Calculated properties

Compound & Symmetry & System & measured & Method & Remark & Result \\
\hline
MoFeIr$_2$ & Pmmm & - & - & PBEsol+SOC & not the ground state & electronic density of states near the Fermi level (within about 0.2 eV) 0.813 states/eV per atom; maximum atom-resolved spin moment 2.456 μ_B; magnitude of the largest atomic orbital magnetic moment 0.084 μ_B \\
MoPt5 & P-62m & - & - & optB88-vdW & - & electronic density of states near the Fermi level (within about 0.2 eV) 1.203 states/eV per atom \\
Mn2AlB2 MAB phase & Cmmm & - & ordered moment = 0.71 μB (for Mn, 1.6 K, neutron powder diffraction) & WC & - & electronic density of states near the Fermi level (within about 0.2 eV) 0.545 states/eV per atom; degree of spin polarisation around E$_F$ 16.26 %; maximum atom-resolved spin moment 0.325 μ_B \\
Ge$_3$S$_4$Te$_2$ & P$\bar{3}$m1 & - & - & DFT-HSE06 & - & electronic density of states near the Fermi level (within about 0.2 eV) 0.414 states/eV per atom \\
TaMnPd$_6$ & P4/mmm & - & - & DFT-r2SCAN & - & electronic density of states near the Fermi level (within about 0.2 eV) 0.309 states/eV per atom; degree of spin polarisation around E$_F$ 14.27 %; G$_H$ 85.81 GPa; aggregate Young's modulus Y (VRH) 223.9 GPa; C$_{11}$ 315.6 GPa; C$_{12}$ 96.05 GPa \\
La$_5$As$_4$Bi & I4/mmm & under uniaxial strain of -2% in the [110] direction & - & v2-sregTM & - & electronic density of states near the Fermi level (within about 0.2 eV) 0.076 states/eV per atom \\
rutile tungsten dioxide & P4$_2$/mnm & under an applied pressure of 3 GPa & - & DFT-HSE06 & - & electronic density of states near the Fermi level (within about 0.2 eV) 0.147 states/eV per atom \\
NbSnSSe$_3$ & Cm & - & - & optPBE-vdW & - & electronic density of states near the Fermi level (within about 0.2 eV) 0.413 states/eV per atom \\
Au$_2$GaPb$_2$ & Cmc2$_1$ & under uniaxial strain of -0.75% in the [100] direction & - & DFT-r2SCAN & - & electronic density of states near the Fermi level (within about 0.2 eV) 0.279 states/eV per atom; total energy per atom referenced to zero strain 0.175 meV per atom; tension-positive uniaxial stress -0.384 GPa \\
TaCo$_3$ & I4/mmm & lattice fixed to that of TaIr$_3$ & - & vdW-DF-cx & - & electronic density of states near the Fermi level (within about 0.2 eV) 1.274 states/eV per atom; degree of spin polarisation around E$_F$ -70.10 %; maximum atom-resolved spin moment 1.133 μ_B \\
La$_2$Ni$_3$ZnSb$_4$ & P$\bar{4}$m2 & under uniaxial strain of +1% in the [110] direction & - & AM05 & doubtful: the average over energy may be far from the value at the Fermi level itself, and can even change the other way & electronic density of states near the Fermi level (within about 0.2 eV) 0.402 states/eV per atom \\
Co2Cu4AgPt & Pmm2 & - & - & OFR2 & - & electronic density of states near the Fermi level (within about 0.2 eV) 0.672 states/eV per atom; degree of spin polarisation around E$_F$ -53.61 %; maximum atom-resolved spin moment 1.792 μ_B \\
half-Heusler MgCuSb & F-43m & +3% biaxial strain in the (001) plane, other dimensions held & - & PBEsol+D3(BJ) & - & electronic density of states near the Fermi level (within about 0.2 eV) 0.145 states/eV per atom; total energy per atom referenced to zero strain 16.61 meV per atom \\
Au$_3$CuIn$_2$ & P3m1 & - & - & DFT-HSE06 & - & electronic density of states near the Fermi level (within about 0.2 eV) 0.239 states/eV per atom \\
KNp$_2$Te$_6$ & Immm & +3% biaxial (001) strain at constant perpendicular cell length & - & r2SCAN+SOC & - & electronic density of states near the Fermi level (within about 0.2 eV) 0.609 states/eV per atom; magnitude of the largest atomic orbital magnetic moment 1.496 μ_B \\
Ni$_3$Fe & Pmmn & biaxial ε$_∥$ = -1%, (001) plane & - & GAM & doubtful: the average over energy may be far from the value at the Fermi level itself, and can even change the other way & electronic density of states near the Fermi level (within about 0.2 eV) 0.839 states/eV per atom \\